DFT results

Formula & Symmetry & System & Functional & Remark & Result & experimental value \\
\hline
Ni$_{2}$Si$_{2}$Zr & I4/mmm & +1% isotropic strain within the (001) plane & hybrid DFT (HSE06) & - & density of states within about 0.2 eV of the Fermi level 0.347 states/eV per atom; energy relative to the unstrained cell 1.654 meV/atom; mean in-plane stress, positive in tension 2.062 GPa & - \\
B$_{4}$Fe$_{2}$Mo & Immm & -2% isotropic strain within the (001) plane & DFT (PBEsol) & - & magnetic moment 0.2 μB per atom & - \\
Ge$_{2}$Rh$_{2}$U & I4/mmm & under uniaxial strain of +1.6% in the [100] direction & PBEsol+SOC & - & density of states within about 0.4 eV of the Fermi level 1.391 states/eV per atom; largest spin moment on one atom 1.598 μB; largest orbital moment on one atom, in size 2.676 μB & - \\
Al$_{3}$As$_{4}$Ga & R3m & -1% isotropic strain within the (0001) plane & DFT (PBEsol) & - & lowest optical phonon at the zone centre (negative if imaginary) 52.92 cm⁻¹ & - \\
rock-salt BaO & Fm-3m & - & DFT-LDA & - & volume 20 Å³ per atom & - \\
Al$_{3}$Cu$_{3}$Ir$_{2}$ & P3m1 & +1% isotropic strain within the (0001) plane & DFT (PBEsol) & - & volume 14 Å³ per atom & - \\
NiTi & P31m & under uniaxial strain of -2% in the [0001] direction & EAM (force field) & doubtful & energy relative to the unstrained cell 4.221 meV/atom; uniaxial stress, positive in tension -4.940 GPa & - \\
Co2PtNiN & P4/mmm & under 10 GPa & SevenNet-0 (machine-learned potential) & - & elastic constant C44 72.84 GPa; Poisson's ratio (Hill average) 0.358; longitudinal speed of sound in a polycrystal 5.641 km/s; transverse speed of sound in a polycrystal 2.655 km/s; elastic Debye temperature 410.1 K & - \\
L12 Al$_{3}$Ti & Pm-3m & under uniaxial strain of -1% in the [110] direction & PET-MAD-S 1.6 (machine-learned potential) & - & lowest optical phonon at the zone centre (negative if imaginary) 280.4 cm⁻¹ & - \\
CrAs & I41md & on the lattice of VAs & PBEsol+SOC & - & density of states within about 0.2 eV of the Fermi level 0.947 states/eV per atom; largest spin moment on one atom 1.093 μB; largest orbital moment on one atom, in size 0.007 μB & unstrained CrAs (orthorhombic MnP-type, Pnma): ordered moment 1.7 μB (powder, for Cr, neutron diffraction) \\
AlInPt$_{6}$ & I4/mmm & - & DFT (r2SCAN) & - & lattice constant a 5.590 Å; lattice constant c 7.918 Å; density 17.62 g/cm³; mean distance to the nearest neighbour 2.795 Å & - \\
NbNi$_{4}$V & Pmmn & - & vdW-DF-cx & doubtful: it includes the strain energy of another functional's geometry & formation energy -0.3 eV per atom & - \\
Al$_{3}$Hf$_{2}$Ti$_{2}$ & P6/mmm & - & SCAN+rVV10 & - & density of states within about 0.2 eV of the Fermi level 0.472 states/eV per atom & - \\
Ag$_{2}$Cu$_{2}$Rh$_{3}$ & I4mm & - & DFT (r2SCAN) & - & calculated band gap 0.0 eV & - \\
PbCd2SSe2 & Imm2 & - & LDA+SOC & doubtful: it includes the strain energy of another functional's geometry & formation energy -0.4 eV per atom & - \\
BiCa$_{2}$O$_{6}$Sn & R3 & - & DFT (PBEsol) & - & density of states within about 0.2 eV of the Fermi level 0.282 states/eV per atom & - \\
GeS$_{2}$ & P6$_{3}$/mmc & - & HSE06+D3(BJ) & - & calculated band gap 0.0 eV & GeS2 (amorphous): optical gap 3.2 eV (298 K, approximate) \\
Hg3SeTe2 & Cc & - & DFT (r2SCAN) & - & mean distance from the Hg site to its 4 nearest neighbours 2.794 Å & - \\
C$_{14}$H$_{16}$Cu$_{2}$N$_{8}$S$_{4}$ & P-1 & at 1 GPa & HSE06+D3(BJ) & - & calculated band gap 2.1 eV & - \\
Al$_{3}$PtTi$_{2}$ & R-3m & - & hybrid DFT (HSE06) & without LO-TO splitting & highest zone-center phonon 544 cm⁻¹ & - \\
BrHILu & P-3m1 & - & DFT (r2SCAN) & doubtful: it includes the strain energy of another functional's geometry & formation energy -1.6 eV per atom & - \\
Cl$_{6}$PbRa & R-3 & - & PET-MAD-S 1.6 (machine-learned potential) & - & volume 29 Å³ per atom & - \\
rutile MoO2 & P42/mnm & +1.5% biaxial strain in the (110) plane, other dimensions held & PET-OMat-S (machine-learned potential) & - & energy relative to the unstrained cell 9.068 meV/atom; mean in-plane stress, positive in tension 7.826 GPa & - \\
AsSe$_{5}$Zr$_{4}$ & C2/m & -1.2% isotropic strain within the (001) plane & hybrid DFT (HSE06) & - & calculated band gap 0.0 eV & - \\